[PET-OMat-S (machine-learned potential)] calcium indium gallium telluride (Ca2In3GaTe8) [#6], +3.6% equibiaxial strain in (010): volume = 37 Å3/atom
[DFT-r2SCAN] MgTe [F-43m], +2% uniaxial strain along [001]: volume = 34 Å3/atom; vs experiment: unstrained MgTe (P63mc): volume = 33.00 Å³/atom (diffraction)
[DFT-r2SCAN] CdSrSSe [#160]: volume = 25 Å3/atom
[DFT-r2SCAN] intermetallic Cu2AuIn [#123]: volume = 15 Å3/atom
[rev-vdW-DF2] ordered InP0.75Sb0.25 [#160]: volume = 29 Å3/atom
[r²SCAN+SOC] ordered AlP0.5Sb0.5 [#160]: volume = 25 Å3/atom
[r²SCAN+D4] diamond (C): volume = 6 Å3/atom; vs experiment: volume = 5.67 Å³/atom (303 K, diffraction)
[DFT-r2SCAN] Cs4BiSb3N4 [Cm]: volume = 37 Å3/atom
[SOGGA] intermetallic Ta3Au2 [#139]: volume = 17 Å3/atom
[WC] KLiMgTe2 [I-4m2]: volume = 30 Å3/atom
[PET-OMat-S (machine-learned potential)] zirconium copper germanide (ZrCuGe) [#194]: volume = 17 Å3/atom
[AM05] NiCu4 [I4/m]: volume = 11 Å3/atom
[PET-OMat-S (machine-learned potential)] Sn5S2Se2Te [#160], -2.4% equibiaxial strain in (10-10): volume = 28 Å3/atom
[r²SCAN+SOC] intermetallic VRuBi [#216]: volume = 19 Å3/atom
[DFT-r2SCAN] CdIn2GeO6 [R-3]: volume = 12 Å3/atom
[DFT-PBEsol] ordered PbS0.4Se0.6 [#160]: volume = 35 Å3/atom
[DFT-r2SCAN] cesium magnesium cadmium phosphide (CsMg2Cd2P3) [#99]: volume = 26 Å3/atom
[PET-OMat-S (machine-learned potential)] L12 Ru3Nb [#221]: volume = 15 Å3/atom
[HISS] rock-salt SnTe, ε_[001] = -2.25%, uniaxial: volume = 32 Å3/atom; vs experiment: unstrained SnTe (Fm-3m): volume = 31.45 Å³/atom (diffraction)
[SG4] ordered Sn0.25Si0.75 [#63], -2% equibiaxial strain in (001): volume = 22 Å3/atom
[DFT-r2SCAN] potassium calcium chloride (K2CaCl4) [#12], +2% equibiaxial strain in (010): volume = 30 Å3/atom
[DFT-PBEsol] L10 NiFe [P4/mmm], -1.5% uniaxial strain along [100]: volume = 11 Å3/atom; vs experiment: unstrained NiFe (P4/mmm): volume = 11.49 Å³/atom (diffraction)
[r²SCAN-L] intermetallic MgPdZn2 [#139]: volume = 15 Å3/atom
[MS-B86bl] rubidium indium bismuth iodide (Rb2InBiI6) [#148]: volume = 52 Å3/atom